formula, symmetry, system, measured, functional, result
SnGeBi4Te8, C2/m, "2D sheet, 2L", -, HSE06@PBE, calculated band-gap energy 0.87 eV
Nb3NiZn intermetallic, I4mm, -, -, PET-OMat-S (machine-learned potential), atomic volume 16.1 Å^3/atom
ordered W0.5Mo0.5Se2, C2/m, -, "W0.5Mo0.5Se2 (alloy, P63/mmc): smallest direct gap = 1.6 eV (80 K, reflectance)", HSEsol, calculated Eg (direct) 1.772 eV
SnPbGe2Se2S2, P1, -, -, DFT (r2SCAN), calculated band-gap energy 0.00 eV